Computed values

Within PET-OMAD-S+D3(BJ) (machine-learned potential), Li6S2Se (space group I4/mmm, no. 139) (-1.5% isotropic strain within the (001) plane) is found to have a volume of 14.6 Å³/atom.

GaAlP2 (space group C2/m) (at 1 GPa) was studied in r²SCAN, where its volume equals 20.5 Å³/atom.

AlB2P3 (space group P3m1, no. 156) (uniaxial strain ε = +1.5% along [0001]) was studied in HSE06, where its volume equals 14.4 Å³/atom.

ScAlN2 (space group I41/amd, no. 141) was studied in PET-OMAD-S (machine-learned potential), where its volume equals 9.9 Å³/atom.

Ta2Ti2GeSi (space group P4mm, no. 99) was studied in SOGGA, where its volume equals 15.5 Å³/atom.

Within MACE-MPA-0 (machine-learned potential), MgTi2Zn (space group P4mm, no. 99) (remark: doubtful: it relaxed to a cell whose proportions differ from the given one's by over 8%) is found to have a volume of 17.6 Å³/atom.

Within PBEsol+D3(BJ), antifluorite Na2Se (space group Fm-3m, no. 225) is found to have a volume of 24.6 Å³/atom. In experiments on it, the volume is 26.31 Å³/atom (diffraction).

BaNi2Si2N (space group I4/mmm, no. 139) was studied in MACE-MPA-0 (machine-learned potential), where its volume equals 16.0 Å³/atom.

InGa4Sb5 (space group R3m, no. 160) (+1.2% isotropic strain within the (0001) plane) was studied in PBEsol, where its volume equals 30.2 Å³/atom.

Within PET-OMAD-S (machine-learned potential), zinc-blende AlP (space group F-43m) (-1.5% biaxial strain in the (111) plane) is found to have a volume of 20.0 Å³/atom.

Sn2PtS5Se (space group P3m1, no. 156) was studied in optB88-vdW, where its volume equals 22.3 Å³/atom.

Within r²SCAN, Pb6HgSe3Te4 (space group R3m, no. 160) is found to have a volume of 41.5 Å³/atom.

ZrIr2Pt (space group P4/mmm, no. 123) was studied in PET-OMat-S (machine-learned potential), where its volume equals 15.9 Å³/atom.

Within PET-MAD-S 1.6 (machine-learned potential), Li4HF3 (space group Pm-3m, no. 221) is found to have a volume of 8.0 Å³/atom.

Within PBEsol, NbAl (space group Cmmm, no. 65) is found to have a volume of 16.4 Å³/atom.

HgZn3STe3 (space group P3m1, no. 156) was studied in PBEsol+U, where its volume equals 27.0 Å³/atom.

MgTlI3 (space group P21/m, no. 11) was studied in rVV10, where its volume equals 37.5 Å³/atom.

Within PBEsol, MgCdHgTe3 (space group Cm) is found to have a volume of 34.1 Å³/atom.

BaCuZn2 (space group R-3m, no. 166) was studied in PBEsol, where its volume equals 22.6 Å³/atom.

Within LDA, HfTiSe2Te2 (space group P3m1, no. 156) (-1% isotropic strain within the (0001) plane) is found to have a volume of 23.8 Å³/atom.

Within r²SCAN+SOC, RuCu3Al4 (space group Cmmm) is found to have a volume of 13.0 Å³/atom.

Au6TaNbS8 (space group P-4m2) was studied in BLYP, where its volume equals 29.8 Å³/atom.

Within BEEF-vdW, LaPdInGa2 (space group I-4m2, no. 119) is found to have a volume of 21.8 Å³/atom.

CaZnO2 (space group P-4m2, no. 115) was studied in r²SCAN+rVV10, where its volume equals 12.7 Å³/atom.